Calculated properties

| Crystal | Symmetry | Case | expt. | Functional | Atomic volume [Å^3/atom] |
|---|---|---|---|---|---|
| petedunnite (CaZnSi2O6) | C2/c | - | volume 11.18 Å³/atom (diffraction) | HSE | 11.2 |
| Sc3ZrN3 | I-43m | - | - | r²SCAN | 13.3 |
| KNb12S16 | P-3, no. 147 | spin-unpolarized | - | r²SCAN | 19.0 |
| GeRhTe4 | C2/m, no. 12 | - | - | r2SCAN+D4 | 25.6 |